Simulation summary

## tetragonal germania, (100) face, 11.1-Å-thick slab
PBE results
remark: doubtful: it includes the strain energy of another functional's geometry
surface energy: 0.76 J/m2

## luzonite-type In₀.₂₅Ga₀.₇₅As
GLLB-SC results
computed band gap: 0.51 eV
measured: In0.25Ga0.75As (alloy, F-43m): band gap 1.18 eV (film, strained on GaAs, optical measurement)

## L12 Ag₃Au [Pm3̄m, cubic]
PBE results
energy of formation: -0.05 eV/atom

## c-silicon, (110) face, slab thickness 11.5 Å, H-passivated
HSE06 results
electron affinity: 3.47 eV

## 1T-tin(IV) selenide [P3̄m1, trigonal], free-standing 2D crystal, 2 ML
HSE06@PBE results
computed smallest direct gap: 1.549 eV
measured: bulk SnSe2 (CdI2 type, P-3m1): smallest direct gap 1.62 eV (single crystal, 300 K, forbidden direct transitions, optical absorption edge)

## ordered Hf₀.₅Ti₀.₅Sb₀.₅P₀.₅ [P6₃mc, hexagonal]
PBE results
bulk modulus: 117 GPa

## nickel metaphosphate (NiP₂O₆) [C2/c, monoclinic]
PBEsol results
remark: doubtful
computed widest gap near the Fermi level: 1.832 eV

## Ca₄OP₂ [I4/mmm, tetragonal], (100) face, 11.3-Å-thick slab
r2SCAN results
surface energy: 1.02 J/m2

## CHf₂N [R3̄m, rhombohedral], P replacing C, P doping level: 12.5%
PBEsol results
density of states within about 0.4 eV of the Fermi level: 0.238 states/eV per atom

## corundum-type indium(III) oxide [R3̄c, rhombohedral], (0001) face, 9.8-Å-thick slab
GLLB-SC results
computed smallest direct gap: 3.063 eV
measured: bulk In2O3 (bixbyite, Ia-3): band gap 2.9 eV

## sulvanite Cu₃S₄V
PET-MAD-S 1.6 (machine-learned potential) results
volume: 19.7 Å³/atom
measured: volume 19.59 Å³/atom (diffraction)

## Pb₃S₂Se [I4/mmm, tetragonal], Cl replacing Se, 1 out of 5
r2SCAN+rVV10 results
substitution energy: -0.22 eV

## cobalt (Co), film, in (0001) orientation,, thickness t ≈ 10 Å
LDA results
net moment: 1.57 μB/atom

## AgBiS2 [R-3m], (11-20) surface, 8.1 Å film
PW91 results
remark: doubtful: it includes the strain energy of another functional's geometry
surface energy: 0.28 J/m2

## AsGaIn₂N₂ [Imm2, orthorhombic], (010) face, 5.6-Å-thick slab
PBEsol results
surface energy: 0.99 J/m2

## Ge₂Si₉Sn [Cm, monoclinic]
PBEsol results
energy of formation: 0.05 eV/atom

## iron(II) chromite (FeCr₂O₄) [Fd3̄m, cubic]
revPBE results
largest spin moment on one atom: 3.414 μB

## ordered Zn₀.₅Hg₀.₅Te [P4̄m2, tetragonal]
Stillinger-Weber (force field) results
elastic Debye temperature: 164.3 K

## InO₃Sc [R3̄, rhombohedral]
LDA results
hole mass (harmonic mean over directions): 1.784 m_e
shear modulus (Hill average): 76.04 GPa
Young's modulus (Hill average): 201.4 GPa
elastic constant C11: 322.0 GPa
elastic constant C12: 171.4 GPa

## rock-salt BaS [Fm-3m], (110) surface, 6.7 Å film
revPBE+D3 results
surface energy: 0.93 J/m2

## Ge₄Ir₃La₂Mn₃ [P2/m, monoclinic]
PBEsol results
density of states within about 0.4 eV of the Fermi level: 0.642 states/eV per atom
spin polarisation near the Fermi level: -44.29 %
largest spin moment on one atom: 2.482 μB

## Mn₂P₂PtRu [Pmn2₁, orthorhombic]
PET-OMat-S (machine-learned potential) results
bulk modulus: 132 GPa

## Au2SnS3 [Cc], neutral S-on-Au antisite (site 1 of 2), 36-atom cell
r2SCAN+D3(BJ)-ATM results
net spin moment of the cell: 1 μB
largest spin moment on one atom: 0.130 μB

## Sc2InGaO6 [P-3m1], (10-10) surface, 11.7 Å film
PBE results
remark: doubtful: it includes the strain energy of another functional's geometry
surface energy: 0.78 J/m2